* Y₂TiHf₃Ir₆ (space group Immm): rVV10+SOC density of electronic states g(E) within roughly 0.4 eV on either side of the Fermi level 0.751 states/eV per atom
* La2NiAlO6 (space group R-3), spins alternating (0001) planes: r²SCAN density of electronic states g(E) within roughly 0.4 eV on either side of the Fermi level 0.234 states/eV per atom, largest local magnetic moment (spin contribution) 0.972 Bohr magnetons, total energy relative to the FM-initialised calculation 35.94 meV per Ni atom
* B27 FeB: GGA-PBEsol density of electronic states g(E) within roughly 0.4 eV on either side of the Fermi level 0.801 states/eV per atom, degree of spin polarisation around E_F -65.80 %, largest local magnetic moment (spin contribution) 1.183 Bohr magnetons; vs experiment: ordered moment = 1.1 μB (for Fe, 4 K, magnetisation)
* Lu6Cu2ZnAg3 (space group I4mm): rev-vdW-DF2 density of electronic states g(E) within roughly 0.4 eV on either side of the Fermi level 0.649 states/eV per atom
* ZrTi₃Co₂Ni₂Ge₄ (space group Pm), at 6 GPa: r²SCAN density of electronic states g(E) within roughly 0.4 eV on either side of the Fermi level 0.671 states/eV per atom
* SrCoPdO₆ (space group P-31m): optPBE-vdW (remark: doubtful: a missing or small moment may come from starting with too little spin, or none) density of electronic states g(E) within roughly 0.4 eV on either side of the Fermi level 0.698 states/eV per atom, degree of spin polarisation around E_F -20.16 %
* CaPdAgSn₂ (space group F222), F222 order: GGA-PBEsol density of electronic states g(E) within roughly 0.4 eV on either side of the Fermi level 0.447 states/eV per atom, E − E(I-4m2 ordering) -9.089 meV/atom
* Ag3CuBr8 (space group R-3m), at 2 GPa: DFT-LDA density of electronic states g(E) within roughly 0.4 eV on either side of the Fermi level 0.748 states/eV per atom